Computed values

crystal & space group & case & theory & result & lab value \\
\hline
RbLaO$_{2}$ & R-3m & pressure: 2.5 GPa & AM05 & V/N 19 Å³/atom & RbLaO2 (R-3m) at ambient pressure: volume 19.82 Å³/atom (diffraction) \\
In$_{2}$AlSb$_{3}$ & P3m1 & - & GGA-PBEsol & c$_{44}$ 20.41 GPa; VRH Poisson's ratio 0.285; empirically predicted hardness H$_{V}$ 3.496 GPa; polycrystalline longitudinal sound velocity 3.832 km/s; isotropic aggregate V$_{S}$ 2.100 km/s; θ$_{D}$ from elastic constants 217.8 K & - \\